Crystal & Symmetry & System & Method & Remark & Result & experiment \\
\hline
Mo & - & +4.5% shear strain between [110] and [001] & RPBE & - & average DOS within approximately ±0.2 eV of the Fermi level 0.628 states/eV per atom; Fermi velocity averaged over the Fermi surface 7.811 10⁵ m/s; Drude ħω_p (rms average over x, y and z) 8.453 eV; direction-averaged ρλ 6.118 10⁻¹⁶ Ω m²; elastic strain energy 10.50 meV per atom; σ$_{shear}$ 4.308 GPa & Mo (Im-3m): product of resistivity and mean free path 6.2 10⁻¹⁶ Ω m² (film, 295 K, by Fuchs' model, Fuchs-Sondheimer fit of resistivity against thickness); unstrained Mo (Im-3m): plasma energy 5.78 eV (from infrared Drude fit, optical) \\
hexagonal lanthanum aluminum silicide LaAlSi & P$\bar{6}$m2 & - & optB88-vdW & doubtful & average DOS within approximately ±0.2 eV of the Fermi level 0.260 states/eV per atom & - \\
alpha-MoB$_2$ & P6/mmm & at 5 GPa & PBE & - & average DOS within approximately ±0.2 eV of the Fermi level 0.489 states/eV per atom; Fermi velocity averaged over the Fermi surface 6.495 10⁵ m/s & - \\
VTaNbC3 & I4mm & - & PBEsol & - & average DOS within approximately ±0.2 eV of the Fermi level 0.413 states/eV per atom; G$_{VRH}$ 216.7 GPa; Young's modulus (Voigt–Reuss–Hill average) 530.0 GPa; elastic stiffness coefficient c$_{11}$ 623.2 GPa; elastic stiffness coefficient c$_{12}$ 238.3 GPa; elastic stiffness coefficient c$_{13}$ 125.7 GPa & - \\
hexagonal Os & P6$_3$/mmc & +1.6% biaxial strain in the (0001) plane & PBEsol & - & average DOS within approximately ±0.2 eV of the Fermi level 0.601 states/eV per atom; Fermi velocity averaged over the Fermi surface 7.806 10⁵ m/s; Drude ħω_p (rms average over x, y and z) 8.299 eV; intraband plasma energy for polarisation parallel to the basal plane 7.709 eV; Drude plasma frequency for light polarized along c 9.370 eV; direction-averaged ρλ 5.680 10⁻¹⁶ Ω m² & - \\
trigonal tantalum niobium nitride TaNbN & P3m1 & - & r2SCAN & - & average DOS within approximately ±0.2 eV of the Fermi level 0.406 states/eV per atom; Fermi velocity averaged over the Fermi surface 6.274 10⁵ m/s & - \\
α-Sn & - & - & PBEsol & - & average DOS within approximately ±0.2 eV of the Fermi level 0.070 states/eV per atom; G$_{VRH}$ 21.72 GPa; Young's modulus (Voigt–Reuss–Hill average) 55.55 GPa; elastic stiffness coefficient c$_{11}$ 62.15 GPa; elastic stiffness coefficient c$_{12}$ 31.72 GPa; elastic stiffness coefficient c$_{44}$ 27.57 GPa & C11 69.1 GPa (α (diamond cubic)), C12 29 GPa (diamond), C44 36.2 GPa (semiconducting form); Sn (tetragonal, I41/amd): shear modulus 18.4 GPa; Sn (β, I41/amd): Young's modulus 50 GPa (298 K) \\
Nb2GaC MAX phase & P63/mmc & - & r2SCAN & - & average DOS within approximately ±0.2 eV of the Fermi level 0.417 states/eV per atom & - \\
TiW2 & I4/mmm & - & PBEsol & - & average DOS within approximately ±0.2 eV of the Fermi level 0.918 states/eV per atom; Fermi velocity averaged over the Fermi surface 4.505 10⁵ m/s; G$_{VRH}$ 64.79 GPa; Young's modulus (Voigt–Reuss–Hill average) 177.6 GPa; elastic stiffness coefficient c$_{11}$ 359.2 GPa; elastic stiffness coefficient c$_{12}$ 164.3 GPa & - \\
hexagonal YZnSn intermetallic & P6$_3$/mmc & - & PBEsol+SOC & - & average DOS within approximately ±0.2 eV of the Fermi level 0.450 states/eV per atom & - \\
C15 HfZn$_2$ & Fd$\bar{3}$m & - & PBEsol & - & average DOS within approximately ±0.2 eV of the Fermi level 1.124 states/eV per atom; Drude ħω_p (rms average over x, y and z) 3.937 eV; direction-averaged ρλ 9.336 10⁻¹⁶ Ω m² & - \\
TaTiC2 & P-6m2 & - & PBEsol & - & average DOS within approximately ±0.2 eV of the Fermi level 0.287 states/eV per atom; Fermi velocity averaged over the Fermi surface 6.069 10⁵ m/s; Drude ħω_p (rms average over x, y and z) 4.912 eV; intraband plasma energy for polarisation parallel to the basal plane 3.757 eV; Drude plasma frequency for light polarized along c 6.646 eV; direction-averaged ρλ 12.97 10⁻¹⁶ Ω m² & - \\
tetragonal NiCu$_2$Ag intermetallic & P4/mmm & on the lattice of NiCu2Zn & LDA (VWN) & - & average DOS within approximately ±0.2 eV of the Fermi level 0.492 states/eV per atom; maximum site-projected spin moment 0.000 μ_B & - \\
hexagonal TiTaCo$_6$ intermetallic & P$\bar{6}$m2 & - & WC & - & average DOS within approximately ±0.2 eV of the Fermi level 1.109 states/eV per atom & - \\
cubic TaWTiRu intermetallic & F$\bar{4}$3m & on the lattice of TaWMoRu & PBEsol & - & average DOS within approximately ±0.2 eV of the Fermi level 0.553 states/eV per atom; Fermi velocity averaged over the Fermi surface 4.667 10⁵ m/s; G$_{VRH}$ 81.56 GPa; Young's modulus (Voigt–Reuss–Hill average) 219.6 GPa; elastic stiffness coefficient c$_{11}$ 373.6 GPa; elastic stiffness coefficient c$_{12}$ 170.2 GPa & - \\
AlB2-type NbB$_2$ & P6/mmm & - & r2SCAN & - & average DOS within approximately ±0.2 eV of the Fermi level 0.337 states/eV per atom; Fermi velocity averaged over the Fermi surface 8.421 10⁵ m/s; Drude ħω_p (rms average over x, y and z) 8.655 eV; intraband plasma energy for polarisation parallel to the basal plane 8.525 eV; Drude plasma frequency for light polarized along c 8.908 eV; direction-averaged ρλ 6.028 10⁻¹⁶ Ω m² & - \\
D022 TaAl3 & I4/mmm & - & PBEsol & - & average DOS within approximately ±0.2 eV of the Fermi level 0.158 states/eV per atom; Fermi velocity averaged over the Fermi surface 3.498 10⁵ m/s; G$_{VRH}$ 109.5 GPa; Young's modulus (Voigt–Reuss–Hill average) 260.4 GPa; elastic stiffness coefficient c$_{11}$ 260.1 GPa; elastic stiffness coefficient c$_{12}$ 102.8 GPa & - \\
tetragonal ZrCu intermetallic & P4/nmm & - & r2SCAN & - & average DOS within approximately ±0.2 eV of the Fermi level 0.568 states/eV per atom; Fermi velocity averaged over the Fermi surface 5.035 10⁵ m/s & - \\
hexagonal Nb$_2$BAs & P6$_3$/mmc & - & rSCAN & - & average DOS within approximately ±0.2 eV of the Fermi level 0.277 states/eV per atom & - \\
L12 Pd$_3$Ti & - & - & rSCAN & doubtful & average DOS within approximately ±0.2 eV of the Fermi level 0.332 states/eV per atom & - \\
Pd2GeSi & P4/mmm & - & LDA & - & average DOS within approximately ±0.2 eV of the Fermi level 0.481 states/eV per atom; Fermi velocity averaged over the Fermi surface 6.631 10⁵ m/s & - \\
L12 HfRh$_3$ & - & -3.6% biaxial strain in the (001) plane, other dimensions held & WC & - & average DOS within approximately ±0.2 eV of the Fermi level 0.767 states/eV per atom; Fermi velocity averaged over the Fermi surface 4.845 10⁵ m/s & - \\
B2 CoAl & Pm-3m & -1.5% biaxial strain in the (001) plane, other dimensions held & WC & - & average DOS within approximately ±0.2 eV of the Fermi level 0.383 states/eV per atom; Fermi velocity averaged over the Fermi surface 3.028 10⁵ m/s & - \\
rhombohedral hafnium vanadium nitride HfVN$_2$ & R3m & - & PBEsol & - & average DOS within approximately ±0.2 eV of the Fermi level 0.652 states/eV per atom; Fermi velocity averaged over the Fermi surface 2.620 10⁵ m/s; spin polarization ratio near the Fermi energy 45.95 %; G$_{VRH}$ 70.33 GPa; Young's modulus (Voigt–Reuss–Hill average) 188.8 GPa; elastic stiffness coefficient c$_{11}$ 299.6 GPa & - \\